Calculated properties

Task: estimate the PBEsol+U result for CsMnBr3 (cesium manganese bromide) [Pm-3m].
Answer: net magnetic moment 0.0 μB per atom

Q: What does DFT (PBEsol) give for Co2MnGa [P4/mmm] (P4/mmm order with 33% unlike pairs)?
A: The net magnetic moment is 1.1 μB per atom.
In experiments on Co2MnGa (L21 full Heusler (Cu2MnAl type), Fm-3m), the saturation moment per atom is 1.012 μB (magnetometry).

Q: What does rVV10 give for HfFe2Al intermetallic [Fm-3m]?
A: The net magnetic moment is 0.2 μB per atom.

Task: estimate the hybrid DFT (HSE06) result for cubic perovskite SrFeO3 (FM configuration).
Answer: net magnetic moment 0.8 μB per atom
When SrFeO3 (Pm-3m) is measured, the saturation moment per atom is 0.7 μB (in a saturating field, 4 K, pulsed-field magnetization along [111]).

Task: estimate the SOGGA result for Fe6Al2O [Fm-3m] (spins 120° order).
Answer: net magnetic moment 0.0 μB per atom

Task: estimate the DFT (PBEsol) result for Ni8Li intermetallic [I4/mmm].
Answer: net magnetic moment 0.5 μB per atom

Task: estimate the PBEsol+SOC result for FeRh intermetallic [Pmma] (remark: not the ground state).
Answer: net magnetic moment 1.0 μB per atom
In experiments on FeRh (CsCl-type, Pm-3m), the saturation moment per atom is 1.85 μB (polycrystal, 52.0 at.% Rh; high-temperature ferromagnetic phase, extrapolated to 0 K, magnetization).

Q: What does DFT (r2SCAN) give for Cr3Zn3O8 (chromium zinc oxide) [R-3m] (FM configuration)?
A: The net magnetic moment is 0.6 μB per atom.